GGA-PBEsol run on alpha-nickel sulphide finished: average DOS within approximately ±0.2 eV of the Fermi level = 0.621 states/eV per atom, Fermi-surface average of v_F = 3.549 10⁵ m/s, polycrystalline shear modulus in the Voigt-Reuss-Hill approximation = 22.66 GPa, VRH Young's modulus = 64.92 GPa, elastic stiffness coefficient c11 = 207.1 GPa, elastic stiffness coefficient c12 = 156.1 GPa
revTPSS run on AgBiS2 in R-3m finished: calculated bandgap energy = 0.4 eV; vs measured: AgBiS2 (phase not stated): band gap = 0.9 eV (reflectivity)
SevenNet-l3i5 (machine-learned potential) run on cubic niobium(III) nitride finished: V/N = 11 Å3/atom; vs measured: volume = 10.57 Å³/atom (diffraction)
PET-MAD-S 1.6 (machine-learned potential) run on delafossite silver indium oxide, (0001) biaxial strain, ε = +1.2% finished: V/N = 15 Å3/atom; vs measured: unstrained AgInO2 (R-3m): volume = 14.63 Å³/atom (diffraction)